compound & symmetry & case & functional & remark & result & experiment \\
\hline
KBa2AsBr2 & Amm2 & Sr substituting for Ba, 1 in 8 & HSE06+D3(BJ)-ATM & - & theoretical widest DOS gap near the Fermi level EF 1.621 eV; theoretical electronic gap between occupied and empty levels 1.621 eV & - \\
ordered MoS₀.₅Se₁.₅ & P3m1, trigonal & chlorine incorporated on the sulfur sublattice, 1-in-4 replacement & GFN1-xTB (tight binding) & doubtful: it relaxed to a cell whose proportions differ from the given one's by over 8% & theoretical widest DOS gap near the Fermi level EF 0.513 eV; theoretical electronic gap between occupied and empty levels 0.000 eV & - \\
Ga₂Al₂SnO₈ & C2/m, monoclinic & chlorine incorporated on the oxygen sublattice (site 2 of 4), 6.25% Cl doping & DFT (LDA) & - & theoretical widest DOS gap near the Fermi level EF 2.157 eV; theoretical electronic gap between occupied and empty levels 0.000 eV & - \\
ordered Sn₀.₂₅Ge₀.₅Si₀.₂₅O₂ & C2, monoclinic & bismuth incorporated on the germanium sublattice, 1-in-4 replacement & DFT-PBEsol & - & theoretical widest DOS gap near the Fermi level EF 1.538 eV; theoretical electronic gap between occupied and empty levels 0.246 eV & - \\
InGa₂Al₃N₆ & Cm, monoclinic & - & PBE0@PBE & - & theoretical widest DOS gap near the Fermi level EF 3.858 eV; theoretical electronic gap between occupied and empty levels 3.858 eV & - \\
Cd3Be3S5Se & P3m1 & neutral Be vacancy (site 3 of 3), 36-atom cell & DFT-HSE06 & - & theoretical widest DOS gap near the Fermi level EF 2.077 eV; theoretical electronic gap between occupied and empty levels 0.000 eV; maximum site-projected spin moment 0.443 Bohr magnetons & - \\
Ga4Se3S & Pm & - & DFT-HSE06 & - & theoretical widest DOS gap near the Fermi level EF 2.028 eV; theoretical electronic gap between occupied and empty levels 2.028 eV & - \\
ScInSi₂O₇ & C2, monoclinic & lead incorporated on the indium sublattice, 1-in-4 replacement & B3LYP & - & theoretical widest DOS gap near the Fermi level EF 2.802 eV; theoretical electronic gap between occupied and empty levels 1.521 eV; net spin magnetization integrated over the cell 1 Bohr magnetons; maximum site-projected spin moment 0.172 Bohr magnetons & - \\
Ni₃Zn₂O₈ & P6₃mc, hexagonal & - & DFT-HSE06 & - & theoretical widest DOS gap near the Fermi level EF 1.762 eV; theoretical electronic gap between occupied and empty levels 1.762 eV & - \\
MgCdZnO₃ & P3m1, trigonal & indium incorporated on the zinc sublattice, 1-in-4 replacement & PBE+U & - & theoretical widest DOS gap near the Fermi level EF 0.847 eV; theoretical electronic gap between occupied and empty levels 0.000 eV & - \\
AlSb & Cmc2₁, orthorhombic & magnesium incorporated on the aluminum sublattice, (112̄0)-oriented, in-plane biaxial strain of +0.5%, 1 of 16 sites doped & DFT-PBEsol & - & theoretical widest DOS gap near the Fermi level EF 0.940 eV; theoretical electronic gap between occupied and empty levels 0.000 eV & undoped AlSb (F-43m): band gap 1.6 eV \\
ZnTe & F-43m & Sb substituting for Te, 1 in 16 & DFT (LDA) & - & theoretical widest DOS gap near the Fermi level EF 1.219 eV; theoretical electronic gap between occupied and empty levels 0.000 eV & undoped ZnTe (F-43m): band gap 2.26 eV \\
Li₅SbO₅ & C2/m, monoclinic & neutral vacancy on the lithium sublattice (site 1 of 3), calculated in a cell of 44 atoms & r2SCANh & - & theoretical widest DOS gap near the Fermi level EF 4.266 eV; theoretical electronic gap between occupied and empty levels 0.000 eV & - \\
ordered Hf₀.₂₅Zr₀.₇₅O₂ & I4̄2m, tetragonal & yttrium incorporated on the zirconium sublattice (site 2 of 2), 8.33% Y doping & DFT-r2SCAN & - & theoretical widest DOS gap near the Fermi level EF 4.628 eV; theoretical electronic gap between occupied and empty levels 0.000 eV & - \\
Ba3S2Se & P-6m2 & La substituting for Ba (next to 3 S and 3 Se), 8.33% La & DFT-r2SCAN & - & theoretical widest DOS gap near the Fermi level EF 2.314 eV; theoretical electronic gap between occupied and empty levels 0.000 eV & - \\
ZrCl₄ & P1̄, triclinic & - & PBE0 & - & theoretical widest DOS gap near the Fermi level EF 5.599 eV; theoretical electronic gap between occupied and empty levels 5.599 eV & - \\
Ca₂Mg₄AsBi₃ & P3m1, trigonal & indium incorporated on the magnesium sublattice (site 3 of 4), 8.33% In doping & DFT-r2SCAN & - & theoretical widest DOS gap near the Fermi level EF 0.551 eV; theoretical electronic gap between occupied and empty levels 0.000 eV & - \\
GeSi₅ & P2/m, monoclinic & - & GFN1-xTB (tight binding) & - & theoretical widest DOS gap near the Fermi level EF 0.377 eV; theoretical electronic gap between occupied and empty levels 0.377 eV & - \\
ordered W₀.₂₅Mo₀.₇₅Se₂ & P6̄m2, hexagonal & - & HSE06@PBE & - & theoretical widest DOS gap near the Fermi level EF 1.215 eV; theoretical electronic gap between occupied and empty levels 1.215 eV & - \\
cubic Hf₃N₄ & I4̄3d, cubic & - & DFT-PBEsol & - & theoretical widest DOS gap near the Fermi level EF 1.079 eV; theoretical electronic gap between occupied and empty levels 1.079 eV & band gap 2.05 eV (soft X-ray absorption and emission spectroscopy) \\
2H-MoS₂ & - & chlorine incorporated on the sulfur sublattice, (0001)-oriented, in-plane biaxial strain of +1.5%, 1 of 16 sites doped & DFT (LDA) & - & theoretical widest DOS gap near the Fermi level EF 0.395 eV; theoretical electronic gap between occupied and empty levels 0.000 eV & - \\
MgHfSi2O7 & C2 & - & DFT-HSE06 & - & theoretical widest DOS gap near the Fermi level EF 6.585 eV; theoretical electronic gap between occupied and empty levels 6.585 eV & - \\
ordered Sn₁.₅Ge₀.₅SiN₄ & Pm, monoclinic & neutral vacancy on the silicon sublattice (site 1 of 2), calculated in a cell of 28 atoms & DFT (LDA) & doubtful: the moment doesn't fit the electron count, so bands are partly filled on this k-mesh & theoretical widest DOS gap near the Fermi level EF 0.803 eV; theoretical electronic gap between occupied and empty levels 0.000 eV & - \\
β-Si₃N₄ & P6₃/m, hexagonal & - & HSEsol & - & theoretical widest DOS gap near the Fermi level EF 5.716 eV; theoretical electronic gap between occupied and empty levels 5.716 eV & Si3N4 (amorphous): band gap 5.0 eV (298 K) \\